Within r2SCAN+U, tetragonal K2UCmO6 [I4/mmm] is found to have a heat of formation of -2.9 eV/atom.
Within DFT-PBE, orthorhombic CaAlF5 [C2221] is found to have a heat of formation of -3.6 eV/atom.
Within DFT-r2SCAN, Gd2FeTe4 [Fd-3m] is found to have a heat of formation of -1.1 eV/atom.
alpha-GeTe [R3m] was studied in HSEsol, where its heat of formation equals -0.1 eV/atom. Experiment gives it a formation enthalpy of -7.8 kcal/mol (298 K).
Within DFT-r2SCAN, orthorhombic CaBeO2 [Pna21] is found to have a heat of formation of -2.9 eV/atom.
Within r2SCAN+rVV10, NaBeAsO4 [R-3m] is found to have a heat of formation of -2.1 eV/atom.
monoclinic Y(BH4)Br2 [C2/c] was studied in r2SCAN+rVV10, where its heat of formation equals -0.9 eV/atom.
MgFe3O2(PO4)2 [P21/c] was studied in r2SCAN+U, where its heat of formation equals -2.3 eV/atom.
Within DFT-PBE, NaOH [I4/m] is found to have a heat of formation of -1.3 eV/atom. Measurements on NaOH (Cmcm) find a formation enthalpy of -425.8 kJ/mol (powder, 298.15 K, solution calorimetry in water).
monoclinic HgVS2 [P2/c] was studied in DFT-r2SCAN, where its heat of formation equals -0.8 eV/atom.
Within DFT-r2SCAN, rhombohedral Li6GaSi [R3m] is found to have a heat of formation of -0.2 eV/atom.
Within DFT-r2SCAN, trigonal RbPt2S3 [P-3m1] is found to have a heat of formation of -0.8 eV/atom.
Within DFT-r2SCAN, Co4Be2SiB [I4/mmm] is found to have a heat of formation of -0.3 eV/atom.
Within DFT-r2SCAN, monoclinic Fe3Si2 [C2/m] is found to have a heat of formation of -0.2 eV/atom.
Within r2SCAN+rVV10, monoclinic Pb2LuSbO6 [C2] is found to have a heat of formation of -2.1 eV/atom.
monoclinic Ra2NdBiO6 [C2/m] was studied in DFT-r2SCAN, where its heat of formation equals -2.5 eV/atom.
Within DFT-r2SCAN, tetragonal Na2PbTiO4 [P4/nmm] is found to have a heat of formation of -2.2 eV/atom.
rhombohedral Cs2Pd3Se5 [R-3m] was studied in HSEsol, where its heat of formation equals -0.8 eV/atom.
Within r2SCAN+rVV10, monoclinic LaZrF7 [P21] is found to have a heat of formation of -4.2 eV/atom.
tetragonal CsTlO2 [I-42d] was studied in HSE06+D3, where its heat of formation equals -1.0 eV/atom.
Within r2SCAN+rVV10, trigonal YBiAl3Se5 [P-31m] is found to have a heat of formation of -1.0 eV/atom.
Within DFT-r2SCAN, orthorhombic TmNi2Ge [Pnma] is found to have a heat of formation of -0.7 eV/atom.
rhombohedral Cs2GeTe3O12 [R-3m] was studied in DFT-r2SCAN, where its heat of formation equals -1.4 eV/atom.
Within r2SCAN+U+rVV10, orthorhombic NaNiWCl6 [P2221] is found to have a heat of formation of -1.2 eV/atom.
Within r2SCAN+U, Ca3Co5O10 [P-1] is found to have a heat of formation of -1.9 eV/atom.
Within DFT-r2SCAN, orthorhombic LuFe2CP [Cmcm] is found to have a heat of formation of -0.6 eV/atom.
Within optB86b-vdW, trigonal ZnRe2O8 [P-3m1] is found to have a heat of formation of -1.7 eV/atom.
Li2MoF5 [C2/m] was studied in r2SCAN+U, where its heat of formation equals -2.9 eV/atom.
Within DFT-r2SCAN, monoclinic Li2Cu2O3 [C2/c] is found to have a heat of formation of -1.2 eV/atom.
Within r2SCAN+U, tetragonal double perovskite Sr2NiOsO6 is found to have a heat of formation of -2.2 eV/atom.
tetragonal Zr2Pd2In [P42/mnm] was studied in DFT-PBE, where its heat of formation equals -0.7 eV/atom.
orthorhombic NaLi3N4 [Pmma] (spin polarization neglected) was studied in DFT-r2SCAN, where its heat of formation equals -0.3 eV/atom.